Simulation summary

CoNiGeSi in P21, (100) surface, 4.6 Å film | DFT (PBE) | N(E) within ~0.2 eV of EF: 0.631 states/eV per atom
AgLiCl₂ in R3̄m, (101̄0) slab, slab thickness = 5.4 Å | DFT (PBEsol) | computed direct gap Eg,dir: 2.467 eV
CdZnW₂O₈ in P2 | DFT (PBEsol) | lattice constant a: 4.838 Å | b: 5.842 Å | unit-cell parameter c: 5.004 Å
cubic BaF2 in Fm-3m, neutral Li interstitial, 24-atom cell, F-rich | WC (remark: doubtful: it includes the strain energy of another functional's geometry) | formation enthalpy: 1.95 eV
NiCu, (100) thin film, roughly 8 Å in thickness, a {111} face of the cubic parent, outermost copper substituted with palladium | DFT (PBEsol) | spin polarization near the Fermi level: -63.92 %
Rb₂Au₂IBr₅ in P1 | DFT (PBEsol) (remark: doubtful) | mean I NN distance: 2.664 Å | mean Br NN distance: 2.469 Å
BaNCSCl in P21/m, (010) surface, 6.9 Å film | RPBE | ionisation energy: 5.28 eV
AuSbTe2 in R3m, (11-20) surface, 8.3 Å film | DFT (PBEsol) | vacuum work function: 4.91 eV
Li5TiP3 in P-1, neutral Li interstitial, 36-atom cell | DFT (PBE) (remark: doubtful: the moment doesn't fit the electron count, so bands are partly filled on this k-mesh) | total spin moment ms of the cell: 0.667 μ_B | largest local spin magnetic moment μ_spin: 0.145 μ_B
galena (lead sulphide) in Fm3̄m, (1 1 0) slab, slab thickness = 8.3 Å | DFT (PBEsol) | ionisation energy: 4.62 eV; vs lab value: PbS (Fm-3m): ionisation energy 5 eV (photoemission threshold)
NiCuAl₅ in R3m, Zn_Al (site 3 of 5), site fraction 1/20 | r²SCAN+SOC (remark: doubtful: it includes the strain energy of another functional's geometry) | substitutional energy: 0.16 eV
TaNb in Cmmm, (0 1 0) slab, slab thickness = 13.9 Å | optB88-vdW | vacuum work function: 5.01 eV
AlIn₂Ga₃P₆ in Cm | PET-MAD-S 1.6 (machine-learned potential) | volume: 22.1 Å^3/atom
β′-molybdic oxide in P2₁/c | DFT (PBE) | computed largest Eg near the Fermi energy: 1.381 eV | computed electronic gap between occupied and empty levels: 1.381 eV; vs lab value: MoO3 (orthorhombic layered, Pnma): band gap 3.0 eV
Hf₃CN₂ in C2/c | r²SCAN+D3(BJ)-ATM (remark: doubtful) | N(E) within ~0.4 eV of EF: 0.213 states/eV per atom
NbTa₂VSe₈ in P1̄ | r2SCAN meta-GGA (remark: not the ground state) | ρ_calc: 7.091 g cm⁻³ | average nearest-neighbor distance: 2.543 Å | lattice constant a: 6.469 Å | b: 6.790 Å | unit-cell parameter c: 6.798 Å | average distance from V to its 6 nearest neighbors: 2.570 Å
GaVS₄ in Cmcm, (1 1 0) slab, slab thickness = 16.9 Å | DFT (PBEsol) | electron affinity (EA): 3.82 eV
zinc blende aluminium arsenide | DFT (PBE) | lattice constant a: 5.732 Å | ρ_calc: 3.593 g cm⁻³ | average nearest-neighbor distance: 2.482 Å | average distance from Al to its 4 nearest neighbors: 2.482 Å; vs lab value: a = 5.66 Å (298 K), density 3.7 g/cm³
MnP-type palladium monogermanide | DFT (PBE) | volume: 16.6 Å^3/atom; vs lab value: volume 15.75 Å³/atom (diffraction)
Sn₃SiO₈ in Cmmm | DFT (PBE) | lattice constant a: 6.607 Å | b: 6.622 Å | unit-cell parameter c: 6.229 Å
Ni₂Cu₃ in I4/mmm, (1 1 0) slab, slab thickness = 5.3 Å | MACE-MPA-0 (machine-learned potential) | surface formation energy: 1.71 J m⁻²
wilkmanite (trinickel tetraselenide), (0 0 1) slab, slab thickness = 15.8 Å | DFT (PBEsol) | average nearest-neighbor distance: 2.333 Å | slab thickness between the outermost nuclei: 15.08 Å | separation of the closest pair of atoms: 2.244 Å
B1 lithium chloride, Mg_Li, site fraction 1/27 | r2SCAN meta-GGA | substitutional energy: 3.47 eV
NiCu₄Al₅ in Cm, (0 1 0) slab, slab thickness = 6.1 Å | DFT (PBE) | surface formation energy: 1.39 J m⁻²